Computed values

Calculations on Ti7In2B12 (P-6m2) with r²SCAN yield an average volume per atom of 10 Å³/atom.
With r²SCAN, we obtain for triclinic Au4Ge3P5 (P1) an average volume per atom of 20 Å³/atom.
Calculations on orthorhombic Cd12Hg2Au6Pd5Rh2 (Cmmm) with r²SCAN yield an average volume per atom of 18 Å³/atom.
With r2SCAN+rVV10, we obtain for orthorhombic CuYBaTe3 (Cmcm) an average volume per atom of 31 Å³/atom. In the lab, it shows a volume of 30.44 Å³/atom (diffraction).
With r2SCAN+U, we obtain for triclinic Cu31YCa15SrO64 (P1) an average volume per atom of 11 Å³/atom.
Calculations on triclinic SnHf10O21 (P-1) with GGA-PBEsol yield an average volume per atom of 12 Å³/atom.
With r²SCAN, we obtain for orthorhombic NiCaSi (Pnma) an average volume per atom of 17 Å³/atom.
With r2SCANh, we obtain for rhombohedral ZnDyAsO (R-3m) an average volume per atom of 17 Å³/atom.
With r²SCAN, we obtain for CsRbLa2Th2Ti2O12 (Pmma) an average volume per atom of 16 Å³/atom.
With r2SCAN+rVV10, we obtain for monoclinic TaSrRb2O3N (Pc) an average volume per atom of 17 Å³/atom.
Calculations on KPb6TcS24 (Pm) with r2SCAN+rVV10 yield an average volume per atom of 25 Å³/atom.
Calculations on Tl3TaO4 (Pmn21) with HSE yield an average volume per atom of 23 Å³/atom.
Calculations on tetragonal Pt4Ge (I4/m) with r²SCAN yield an average volume per atom of 16 Å³/atom.
With optB86b-vdW, we obtain for rhombohedral GaSiS (R-3m) an average volume per atom of 22 Å³/atom.
Calculations on triclinic W5Sr7O22 (P-1) with HSE yield an average volume per atom of 16 Å³/atom.
With r2SCAN+rVV10, we obtain for orthorhombic Cu2SiSe3 (Imm2) an average volume per atom of 20 Å³/atom.
With HSE, we obtain for hexagonal Ge3Si3N8 (P-6) an average volume per atom of 11 Å³/atom.
With r²SCAN, we obtain for TbCoSi3 (I4mm) an average volume per atom of 15 Å³/atom.
Calculations on orthorhombic Ti2Ca2SrO7 (Cmc2_1) with r²SCAN yield an average volume per atom of 12 Å³/atom.
With r²SCAN, we obtain for BaSc2Zr2Sb2S (I4/mmm) an average volume per atom of 25 Å³/atom.
Calculations on NaZnSiO2(BO3) (I4) with r²SCAN yield an average volume per atom of 13 Å³/atom.
Calculations on triclinic NaGeS2 (P-1) with r²SCAN yield an average volume per atom of 25 Å³/atom.
Calculations on Sr2Ni9B (P6/mmm) with r²SCAN yield an average volume per atom of 14 Å³/atom.
With r²SCAN, we obtain for Zr7WB16 (R-3m) an average volume per atom of 10 Å³/atom.